First-principles data

## Tl2HfTe3 (thallium hafnium telluride) in No. 11
HSE06 results
calculated least direct gap: 0.45 eV

## Gd2Hf2O7 in Fd-3m
r2SCAN results
energy of formation: -3.80 eV/atom

## NiRhGe4 in P4/mmm, start: r²SCAN
G₀W₀@r2SCAN results
quasiparticle weight Z at the Fermi level by G0W0 from r2SCAN: 0.73
narrowing of the bands at the Fermi level by G0W0 from r2SCAN: -1 %
occupied bandwidth by G0W0 from r2SCAN: 13.39 eV

## Cl2Fe2MgMo2O8(111) slab in No. 12
r2SCAN results
ionization energy: 4.69 eV

## InGaN2 (indium gallium nitride) in No. 33
r2SCAN results
energy of formation: -0.36 eV/atom

## AlCd2CuS2Se2 in No. 8
r2SCAN+rVV10 results
energy of formation: -0.73 eV/atom

## Sr2MnGaO5 (strontium manganese gallium oxide) in No. 46
r2SCAN results
largest atomic moment: 3.14 μB
magnetisation: 0.00 T
lead of parallel spins over the best other order: -54 meV per magnetic atom
lab value: ordered moment = 3.16 μB (for Mn, neutron powder diffraction)

## Hf4AlC2 (hafnium aluminum carbide) in No. 194
r2SCAN+rVV10 results
density: 11.09 g/cm³
energy above competing phases: 61 meV/atom
cohesive energy: 7.36 eV/atom
states at Fermi level: 0.32 per eV per atom

## DyO6SbTi(10-11) slab in No. 149
r2SCAN results
surface energy: 1.09 J/m2

## La4ThSb5 (lanthanum thorium antimonide) in No. 87, (001) slab
PBEsol results
surface energy: 0.61 J/m2

## Sc3Te3Se in I4132
r2SCAN+rVV10 results
volume: 26.3 Å³/atom

## GeSe2Sn in No. 26, temperature: 600, bands: hse06, doping: 19
r2SCAN's bands fitted to HSE06's (with spin-orbit coupling) results
band gap of the bands used, in HSE06 with spin-orbit coupling, negative for an overlap: 1.09 eV